Simulation summary

DFT (PBEsol) gives Ba3Bi4O12 in Im-3m a B$_{0}$ of 117 GPa.
r2SCAN meta-GGA predicts that Ni3Sn in Fm-3m has a cell volume per atom of 13 Å^3/atom. In the lab, Ni3Sn (Fm-3m) shows a volume of 13.37 Å³/atom (diffraction).
HSE06 hybrid DFT gives Ga3AlN4 in Pmn21 (temperature: 300) a HSE06 BTE lattice thermal conductivity κ$_{L}$ in the best-conducting direction at 300 K of 138.46 W/(m K), an orientation-averaged phonon thermal conductivity at 300 K excluding phonon-isotope scattering (BTE with the HSE06 hybrid functional) of 145.40 W/(m K), a fraction of the scattering of heat-carrying phonons arising from four-phonon (4ph) processes in an HSE06 Boltzmann transport calculation at 300 K of 2.9 %, a phonon mean free path at which the normalized cumulative κ$_{L}$ reaches 0.5 (BTE with HSE06, T = 300 K) of 677.2 nm, an a-axis lattice thermal conductivity at 300 K (BTE, HSE06) of 135.08 W/(m K) and a HSE06-BTE κ$_{l}$ ∥ b at 300 K of 133.12 W/(m K).
r2SCAN meta-GGA predicts that Pt$_{3}$B$_{2}$ in R-3c has a B$_{0}$ of 256 GPa.
r2SCAN+rVV10 gives CsDySb$_{2}$Te$_{5}$ in Pnma (remark: 4f levels left out) a computed band gap E$_{g}$ of 0.9 eV.
HSE06 hybrid DFT predicts that TlYO$_{3}$ in P6$_{3}$cm has a computed E$_{g}$ (direct) of 2.47 eV.
Boltzmann transport at a constant relaxation time (r2SCAN's bands fitted to HSE06's, with spin-orbit coupling) predicts that alpha-stannous sulfide (temperature: 600, bands: hse06, doping: 19) has an n-type Seebeck coefficient S (10¹⁹ cm⁻³, 600 K, CRTA) of -285 uV/K, a m*$_{cond}$ (10¹⁹ electrons/cm³, 600 K) of 0.27 m₀, a Fermi surface complexity factor at an electron concentration of 10¹⁹ cm⁻³ and 600 K of 2.2, an n-type PF_max (600 K, τ = 10 fs) of 34.0 μW/(cm K²), a maximum n-type power factor along the best axis at 600 K (τ = 10 fs) of 84.9 μW/(cm K²) and a ratio of the maximum n-type power factor along the best axis to the worst-axis power factor at the same carrier concentration and 600 K of 5.1.
r2SCAN+U gives MgNi4O8 in R-3m a cell volume per atom of 10 Å^3/atom.
r2SCAN meta-GGA gives the (102) Cr$_{9}$C$_{7}$N$_{2}$ surface in Amm2 (spin polarization neglected) a γ$_{surf}$ of 3.6 J/m2.
isotropic Eliashberg theory in r2SCAN gives RhGa$_{3}$ in Cmcm (spin-orbit: if heavy) an isotropic Migdal–Eliashberg critical temperature of 1.6 K.
r2SCAN meta-GGA gives SrGa$_{2}$ (strontium digallide) in P6/mmm a B$_{0}$ of 48 GPa.
HSE06 hybrid DFT predicts that ordered InGaGe$_{0.5}$Si$_{0.5}$As$_{2}$ in Imm2 has a computed E$_{g}$ (direct) of 0.93 eV.
r2SCAN+DMFT at 600 K with a fixed double counting predicts that Mn13Co10B6 in Fm-3m (double counting: fixed, bands: r2scan, kelvin: 600) has a sensitivity of the electrical resistivity to a factor-of-ten decrease in the assumed scattering rate of 9 %, a DMFT power factor in the paramagnetic state at 600 K of 0.3 μW/(cm K²) and an electronic contribution to the thermal conductivity of the paramagnetic phase at 600 K (DMFT) of 12.9 W/(m K).
r2SCAN meta-GGA gives Ti$_{4}$GeB$_{4}$N in R3m a B$_{0}$ of 220 GPa.
r2SCAN+rVV10 gives NaGeVO5 in P21/c a computed band gap E$_{g}$ of 2.4 eV.
r2SCAN meta-GGA predicts that sulvanite-type copper tantalum sulfide has a net magnetic moment μ of 0.0 μB/atom.